formula	symmetry	system	theory	remark	result	experimental value
Nb₄N₅	No. 87	niobium-site sodium, 25% Na	DFT-PBEsol	-	density of states within about 0.4 eV of the Fermi energy 0.182 states/eV per atom	-
Hf₃ZrC₂N₂	No. 160	carbon-site boron (next to 3 Hf and 3 Zr), 1 in 8	GAM	-	substitution energy E_sub 0.3 eV	-
OsBiSe	P21/c	(010) surface, 12.8 Å film	DFT-PBEsol	-	EA 4.4 eV	-
SrPdIn (101̄0)	No. 189	13.0 Å film	r2SCAN+D3(BJ)-ATM	-	γ_surf 0.9 J m-2	-
NbMo₁₅	No. 221	neutral vacant molybdenum site (site 2 of 4), 32-atom cell, Mo-rich	r2SCAN+D3(BJ)-ATM	-	defect formation energy 3.4 eV	-
Cs₂KIrH₆ (110)	No. 225	12.4 Å film	MGGAC	-	ionization potential (IP) 3.5 eV	-
UPdSn (101̄0)	No. 194	4.3 Å film	DFT-PBEsol	-	net magnetization 1.0 μB per atom	-
CaF2	Fm-3m	Ni substituting for Ca, 1 in 8	DFT (r2SCAN)	doubtful: the cell's symmetry or starting geometry may have kept it from a lower structure	avg. dopant–NN distance (8 neighbors) 2.240 Å	-
rock-salt TiC	Fm-3m	-	DFT-PBEsol	-	B_0 267 GPa	bulk modulus 242 GPa (cubic, polycrystal, 293 K)
YHBrI	No. 160	2D form, 3 layers	rSCAN	doubtful	EA 3.2 eV	-
AgAuCuSn (100)	No. 11	10.2 Å film	DFT (r2SCAN)	-	mean nearest-neighbour distance 2.717 Å; z_max − z_min of the slab's atomic positions 8.946 Å; shortest interatomic distance 2.640 Å	-
NiPSe3	C2/m	-	r2SCAN+rVV10	not the ground state	lattice parameter a 6.142 Å; unit-cell parameter b 10.64 Å; lattice constant c 6.910 Å; theoretical density 5.027 g/cm3; mean nearest-neighbour distance 2.272 Å; conventional unit cell angle β 107.1 degrees	a = 6.14 Å (on the paper's own axes)
BaIr2Ga3	Cmcm	In substituting for Ga (6-fold site), 1 in 12	LAK	doubtful: it includes the strain energy of another functional's geometry	substitution energy E_sub 0.7 eV	-
Ru₂IrO₆ (101̄1)	No. 164	11.2 Å film	hybrid DFT (HSE06)	-	ionization potential (IP) 6.6 eV	-
Fe₄Pt₃Ni (110)	No. 123	5.6 Å film	hybrid DFT (HSE06)	doubtful: it includes the strain energy of another functional's geometry	γ_surf 2.0 J m-2	-
Ca3Pt6B2Si	C2/m	neutral Ca vacancy (16-fold site), 36-atom cell	N12	-	density of states within about 0.4 eV of the Fermi energy 0.330 states/eV per atom	-